Crystal & Symmetry & Case & Theory & Remark & Result & expt. \\
\hline
Eu2ZnGe2OS6 & P-421m & - & PBE & - & spin moment of Eu 6.71 μB & - \\
full-Heusler Pd$_{2}$HfIn & - & - & HSEsol & - & volume 17.1 Å³ per atom & - \\
NaSb & P21/c & - & optB86b-vdW & - & volume 29.5 Å³ per atom & volume = 29.80 Å³/atom (diffraction) \\
Ba$_{3}$Bi$_{2}$TeO$_{9}$ & P-3c1, #165 & - & HSE06 & - & volume 16.4 Å³ per atom & volume = 16.41 Å³/atom (diffraction) \\
KSbSe$_{2}$ & P-1, #2 & geometry optimized at the r²SCAN+rVV10 level & G₀W₀@r2SCAN & - & theoretical band gap 2.46 eV & - \\
zinc blende ZnS & - & - & PET-OMat, Reuss's bound at 300 K, on a structure that the potential relaxed and DFT didn't & - & bulk modulus 67 GPa & bulk modulus = 78 GPa (cubic, polycrystal, 293 K) \\
triphylite (LiFePO$_{4}$) & - & - & RPBE & - & formation energy -1.81 eV per atom & formation enthalpy = -1616 kJ/mol, or -2.393 eV/atom (high-temperature drop calorimetry) \\
Bi$_{2}$Mo$_{3}$O$_{12}$ & P2$_{1}$/c, #14 & at the r²SCAN equilibrium geometry & G₀W₀@r2SCAN & - & theoretical band gap 4.18 eV & band gap = 2.88 eV \\
Bi$_{2}$Ge$_{3}$O$_{9}$ & P6$_{3}$/m, #176 & - & MS2 & - & formation energy -1.57 eV per atom & - \\
yellow-phase CsPbI$_{3}$ & - & - & PBE & - & formation energy -1.05 eV per atom & formation enthalpy = -538.9 kJ/mol (solution calorimetry in DMSO) \\
Zn$_{2}$P$_{2}$S$_{6}$ & C2/m, #12 & geometry optimized at the r²SCAN+rVV10 level & G₀W₀@r2SCAN & - & theoretical least direct gap 3.95 eV & - \\
NdFeO3 & Pnma & - & r2SCAN+U & - & volume 11.9 Å³ per atom & volume = 11.82 Å³/atom (293 K, diffraction) \\
Nb$_{2}$SnC MAX phase & P6$_{3}$/mmc, #194 & - & vdW-DF-cx & - & formation energy -0.52 eV per atom & - \\
spinel FeCr2S4 & Fd-3m & - & LAK & - & volume 18.6 Å³ per atom & volume = 17.83 Å³/atom (diffraction) \\
Ga2Sn2S5 & Pna21 & - & HSE06 & - & formation energy -0.65 eV per atom & - \\
Cu$_{2}$CoSnS$_{4}$ & I-42m, #121 & - & vdW-DF-cx & without LO-TO splitting & highest zone-center phonon frequency 331 cm⁻¹ & - \\